First-principles data

PBEsol run on nickel(II) antimonate in Cmmm finished: calculated band gap E_g = 0.0 eV; vs expt.: NiSb2O6 (tetragonal trirutile, P42/mnm): band gap 3.2 eV (powder, nanostructure, UV-vis absorption)
HSE06 run on Ga4AlAs2Sb3 in Imm2, -1% biaxial strain in the (100) plane finished: calculated band gap E_g = 1.0 eV
GW (G0W0 from HSE06) run on HfLi2Cs2S4 in C222 finished: calculated band gap E_g = 5.2 eV
LDA run on ramsdellite titanium(IV) oxide, +2.4% uniaxial strain along [001] finished: calculated band gap E_g = 2.5 eV; vs expt.: unstrained TiO2 (phase not stated): band gap 3.2 eV (pure)
BEEF-vdW run on SnZrS2Te2 in P-3m1 finished: calculated band gap E_g = 0.0 eV
HSE06+D3(BJ) run on C17H13F3O5S in P-1, at 0.5 GPa (remark: doubtful: the cell isn't fully relaxed) finished: calculated band gap E_g = 2.4 eV
DD-RSH-CAM run on Ag2AsOF5 in Imm2, -1% biaxial strain in the (001) plane finished: calculated band gap E_g = 6.5 eV
HSE06 run on NbTaFeO6 in Cm, spins parallel finished: calculated band gap E_g = 2.8 eV